DFT results

Within GGA-PBE, Na2GaH5 [C2/m] is found to have a volume per atom of 15.0 Å³/atom.
Within r²SCAN, K5Cu4O9 [Immm] is found to have a volume per atom of 17.8 Å³/atom.
BiMnSe2I [C2/m] was studied in r2SCAN+rVV10, where its volume per atom equals 27.4 Å³/atom.
Within r2SCAN+rVV10, Ca₂Mn₂SbAs₃ [Imm2] is found to have a volume per atom of 22.0 Å³/atom.
Measurements on SrCuN (Pnma) find a volume of 17.92 Å³/atom (diffraction). Within r²SCAN, SrCuN [Cmcm] is found to have a volume per atom of 19.3 Å³/atom.
When GeBr4 (P21/c) is measured, the volume is 34.68 Å³/atom (93 K, diffraction). GeBr₄ [I-43m] was studied in rev-vdW-DF2, where its volume per atom equals 39.9 Å³/atom.
Sr₂PdAs [Fm-3m] was studied in r²SCAN, where its volume per atom equals 26.1 Å³/atom.
Within r2SCAN+rVV10, NaNdS2 [R-3m] is found to have a volume per atom of 24.0 Å³/atom.
Within r²SCAN, BaPd₄PtAs₃ [Cmcm] is found to have a volume per atom of 19.0 Å³/atom.
SrAlGeF [P3m1] was studied in r²SCAN, where its volume per atom equals 20.7 Å³/atom.
Experiment gives NaV2O4 (C2/c) a volume of 11.58 Å³/atom (293 K, diffraction). Within r²SCAN, NaV₂O₄ [Cmcm] is found to have a volume per atom of 9.9 Å³/atom.
SrY2Zn2Bi4 [P63/mmc] was studied in r²SCAN, where its volume per atom equals 30.7 Å³/atom.
MgIrF₇ [Imma] was studied in r²SCAN, where its volume per atom equals 14.9 Å³/atom.
Experiment gives CdTiO3 (R-3) a volume of 11.85 Å³/atom (diffraction). Within r2SCANh, ilmenite CdTiO₃ is found to have a volume per atom of 11.7 Å³/atom.
Pb₂Fe₂O₅ [I-4m2] was studied in r2SCAN+U, where its volume per atom equals 16.7 Å³/atom.
Within r²SCAN, Na₄AsI [I4₁/amd] is found to have a volume per atom of 30.8 Å³/atom.
Within r2SCAN+rVV10, KAg3S2 [Fd-3m] is found to have a volume per atom of 22.6 Å³/atom.
Ti₃PbH₃ [Pm-3n] was studied in r²SCAN, where its volume per atom equals 11.3 Å³/atom.
Within r²SCAN, Cs₂Ta₄O₁₁ [R-3m] is found to have a volume per atom of 20.2 Å³/atom.
CsTlY2Te4 [R-3m] was studied in r2SCAN+rVV10, where its volume per atom equals 36.4 Å³/atom.
In the lab, PtF4 (Fdd2) shows a volume of 12.71 Å³/atom (293 K, diffraction). Within r2SCAN+rVV10, PtF₄ [Cmce] is found to have a volume per atom of 11.7 Å³/atom.
Within r²SCAN, Mg₅In₂ [Ibam] is found to have a volume per atom of 22.9 Å³/atom.
MnVTe₂ [R-3m] was studied in r2SCAN+rVV10, where its volume per atom equals 23.7 Å³/atom.
Within r²SCAN, ScV₂B₄C [P6₃/mmc] (NSP calculation) is found to have a volume per atom of 8.8 Å³/atom.